Sn3S2Se4 (space group Cm), sheet, 1 layer; HSE06@PBE (remark: doubtful); E_vac − E_VBM 6.61 eV
KI, (001) film, about 10 Å thick, with Cs for the outermost K; r2SCAN+D4; electron affinity 0.56 eV
GaAl3As2SbP (space group Pm, #6); PBE0; calculated largest gap near EF 2.110 eV; calculated ε(lowest unoccupied) − ε(highest occupied) 2.110 eV
WMoGe2Si2 (space group Amm2), (010) surface, 7.0 Å film; r2SCAN+SOC; WF 4.36 eV
Ni2GeSi(001) slab (space group P21, #4), 9.1 Å thick layer; GGA-PBE; density of states within about 0.2 eV of the Fermi energy 0.304 states/eV per atom
SrAlGeH(11-20) slab (space group P3m1, #156), 4.2 Å thick layer; GGA-PBE; E_vac − E_VBM 3.68 eV
TiSn2S4Se2 (space group Cm, #8); LDA; mean atomic volume 21.5 Å³/atom
Fe2MnPtNi4 (space group Pmm2, #25); GGA-PBEsol; a-axis length 3.594 Å; lattice parameter b 3.572 Å; c 7.191 Å; theoretical density 10.73 g/cm³; ⟨dNN⟩ 2.486 Å; average bond length from Mn to its 12 closest atoms 2.556 Å
clinocervantite (SbO2), (100)-oriented surface, 8.7 Å thick layer; LAK (remark: doubtful: it includes the strain energy of another functional's geometry); specific surface energy 1.33 J m⁻²
MgF2 (space group Imma, #74), substitutional Cu on the Mg site, site fraction 1/8; GGA-PBE; total spin moment per cell 1 Bohr magnetons; highest spin moment of any atom 0.742 Bohr magnetons
delta-AuSn (space group P63/mmc, #194), substitutional Pb on the Sn site, site fraction 1/16; GGA-PBE (remark: doubtful: it includes the strain energy of another functional's geometry); ΔE_sub 0.22 eV
Ge2Si3 (space group C2/m); MS2; calculated largest gap near EF 0.914 eV; calculated ε(lowest unoccupied) − ε(highest occupied) 0.914 eV
InGa3Se4 (space group P21/m), sheet, 3 layers; HSE06@PBE (remark: doubtful); E_vac − E_VBM 5.71 eV
Bi5Sb3Te3Se3 (space group Cm); LDA; mean atomic volume 30.4 Å³/atom
TiAl2 (space group I41/amd, #141), substitutional Mo on the Ti site, site fraction 1/8; TPSS (remark: doubtful: it includes the strain energy of another functional's geometry); ΔE_sub 0.83 eV
Pt2Si(100) slab (space group I4/mmm, #139), 6.0 Å thick layer; PET-OMAD-S (machine-learned potential) (remark: doubtful); specific surface energy 1.64 J m⁻²
ZrSi2-type HfSi2(110) slab, 7.1 Å thick layer; GGA-PBE; ⟨dNN⟩ 2.521 Å; film thickness t from the outermost nuclear positions 5.932 Å; minimum distance between any two atoms 2.398 Å
AuGaAl (space group F-43m), (110) surface, 4.3 Å film; GGA-PBE; specific surface energy 0.84 J m⁻²
HfTiZr2O8 (space group C222), neutral O vacancy (next to 1 Hf and 2 Zr), 36-atom cell; PBEsol0; calculated largest gap near EF 3.362 eV; calculated ε(lowest unoccupied) − ε(highest occupied) 1.882 eV
Ga2AlAs3 (space group P3m1), (11-20) surface, 8.0 Å film; WC (remark: doubtful: it includes the strain energy of another functional's geometry); specific surface energy 0.75 J m⁻²
SnCuS2 (space group P4mm, #99), two-dimensional structure, 2-layer slab; LDA (remark: doubtful); WF 4.48 eV
Sc2In2AlN5 (space group C2/m), neutral Al-on-In antisite, 30-atom cell; GGA-PBEsol; calculated largest gap near EF 1.512 eV; calculated ε(lowest unoccupied) − ε(highest occupied) 1.512 eV
GeO2 (space group I41/amd, #141); GGA-PBEsol; mean atomic volume 10.5 Å³/atom; vs measured: GeO2 (P42/mnm): volume 9.23 Å³/atom (diffraction)
Si3C2Ge(100) slab (space group Imm2, #44), 9.6 Å thick layer; RPBE+D3; electron affinity 4.59 eV